Computed values

Within PBE, CdZnO2 (space group C222) is found to have a volume per atom of 14.4 Å³ per atom.
VW₂Ge₆ (space group C2/m, monoclinic) was studied in PBE, where its volume per atom equals 15.3 Å³ per atom.
RhF3 (space group R-3c) was studied in PBEsol, where its volume per atom equals 11.7 Å³ per atom. Measurements on it find a volume of 11.64 Å³/atom (diffraction).
Within WC, CuPt-ordered Ga2PAs (space group R3m) is found to have a volume per atom of 21.8 Å³ per atom.
Within revPBE, B3 zinc oxide is found to have a volume per atom of 12.6 Å³ per atom. Measurements on ZnO (P63mc) find a volume of 11.90 Å³/atom (293 K, diffraction).
Within r2SCAN, NaLiH₂ (space group P4/mmm, tetragonal) is found to have a volume per atom of 11.3 Å³ per atom.
4H-germanium was studied in r2SCAN, where its volume per atom equals 22.8 Å³ per atom. When Ge (Fd-3m) is measured, the volume is 22.63 Å³/atom (diffraction).
Within PET-OMAD-S (machine-learned potential), Ba₂ZnBiSb (space group Ima2, orthorhombic) is found to have a volume per atom of 35.6 Å³ per atom.
Ta₂W₂C₃N (space group Fmm2, orthorhombic) was studied in WC, where its volume per atom equals 10.7 Å³ per atom.
Within r2SCAN, luzonite AlGa₃As₄ (space group P-43m, cubic) is found to have a volume per atom of 22.8 Å³ per atom.
Sc3InAl2N6 (space group Cm) was studied in MACE-MPA-0 (machine-learned potential), where its volume per atom equals 10.7 Å³ per atom.
Within PBEsol, Ga₄AlP₂N₃ (space group Cm, monoclinic) is found to have a volume per atom of 14.3 Å³ per atom.